Simulation summary

SG4 gives the (110) face of Ni₂MoTi₃ (space group P4/mmm, tetragonal) (t_film = 8.7 Å) a theoretical E_gap of 0.00 eV.
HSE gives a (101̄0) thin film of CaBa₅ (~13 Å slab cut parallel to {11-20} of the hexagonal parent structure, with La occupying the outermost Ba sites) a theoretical E_gap of 0.00 eV.
SOGGA gives AlGa₂Sr₂ (space group C2/m, monoclinic) a theoretical E_gap of 0.00 eV.
r²SCAN predicts that Ta2MnAu9 (space group P4/mmm) has a theoretical E_gap of 0.00 eV.
HSE gives the (010) face of Zr₃Ni₂Ge₄ (space group C2/m, monoclinic) (t_film = 8.0 Å) a theoretical E_gap of 0.00 eV.
r²SCAN+rVV10 predicts that Bi₄Sb₂Se₄Te₅ (space group Cm, monoclinic) has a theoretical E_gap of 0.43 eV.
GW (G0W0@PBE) predicts that BeMg₃Te₄ (space group P4̄3m, cubic) has a theoretical E_gap of 3.51 eV.
r²SCAN gives the (010) surface of Pb3SSe2 (space group P21/m) (4.3 Å film) a theoretical E_gap of 1.88 eV.
r²SCAN+SOC predicts that BiAg₄Ca (space group F4̄3m, cubic) has a theoretical E_gap of 0.00 eV.
SOGGA11-X gives SnSr₂P₂ (space group Cmc2₁, orthorhombic) a theoretical E_gap of 2.49 eV.
HSE gives the (101̄0) face of InPdTi (space group P6̄2m, hexagonal) (t_film = 4.4 Å) a theoretical E_gap of 0.00 eV.
r²SCANh gives orthorhombic GaAgSe₂ a theoretical E_gap of 1.52 eV. When GaAgSe2 (Pna21) is measured, the band gap is 1.83 eV (nanostructure, UV-vis absorption edge extrapolation).
HSE gives the (010) face of Zn₂Hg₂CdTe₅ (space group R3m, rhombohedral) (t_film = 4.5 Å) a theoretical E_gap of 2.51 eV.
HSE predicts that the (11-20) surface of CaSnO3 (space group R-3) (11.0 Å film) has a theoretical E_gap of 3.97 eV. In the lab, bulk CaSnO3 (R-3) shows a band gap of 4.4 eV (powder, optical absorption).
HISS predicts that ZnRh₅W₄ (space group P4/mmm, tetragonal) has a theoretical E_gap of 0.00 eV.
HSE gives the (110) face of SnPd₂Y (space group Fm3̄m, cubic) (t_film = 9.5 Å) a theoretical E_gap of 0.00 eV. In experiments on bulk SnPd2Y (D0_3 (BiF3 type), Fm-3m), the band gap is 0 eV (a metal, no gap).
HSE predicts that the (010) face of PtSeTe (space group C2/m, monoclinic) (t_film = 9.9 Å) has a theoretical E_gap of 0.00 eV.
HSE gives NaKCs₄As₂ (space group P6̄m2, hexagonal) a theoretical E_gap of 0.60 eV.
N12-SX predicts that AlInSc (space group P6̄m2, hexagonal) has a theoretical E_gap of 0.00 eV.
HSE gives BiPdSe (space group P2₁3, cubic) a theoretical E_gap of 0.00 eV. As measured, it has a band gap of 0 eV (a metal, no gap).
HSE predicts that the (101) surface of LuPb2 (space group I4/mmm) (14.5 Å film) has a theoretical E_gap of 0.00 eV.
r²SCAN+rVV10 gives the (110) surface of ThNiPb (space group F-43m) (13.9 Å film) (remark: doubtful: the gap is so narrow that the bands may be crossed or inverted) a theoretical E_gap of 0.13 eV.
TASK gives the (100) face of Sn₂Al₂Ba (space group P4/nmm, tetragonal) (t_film = 5.1 Å) a theoretical E_gap of 0.00 eV.
rVV10 predicts that a nanosheet of Mo₂S₃Te (space group P2/m, monoclinic) (number of layers: 1) has a theoretical E_gap of 1.31 eV.
GGA-PBEsol gives the (010) face of CdSr₂TeO₆ (space group C2/m, monoclinic) (t_film = 11.5 Å) a theoretical E_gap of 1.41 eV. When bulk CdSr2TeO6 (P21/c) is measured, the band gap is 3.8 eV (powder, diffuse reflectance).
HSE gives HgCu₂SiS₂Se₂ (space group P1, triclinic) a theoretical E_gap of 1.22 eV.
TM gives the (100) face of HgMgSe₂ (space group Pna2₁, orthorhombic) (t_film = 3.7 Å) a theoretical E_gap of 2.00 eV.
r²SCAN+SOC gives Ag₅ZrSc₄ (space group P4/mmm, tetragonal) a theoretical E_gap of 0.00 eV.
HSE gives Mo₂STe₂Se (space group Pm, monoclinic) a theoretical E_gap of 0.00 eV.
HSE predicts that the (100) face of MoNbO₄ (space group I4̄m2, tetragonal) (t_film = 4.0 Å) has a theoretical E_gap of 0.00 eV.
HSE gives the (10-10) surface of Y3AuAl3Si2 (space group P-62m) (6.0 Å film) a theoretical E_gap of 0.00 eV.
HSE gives CrP2 (space group C2/m) a theoretical E_gap of 0.00 eV.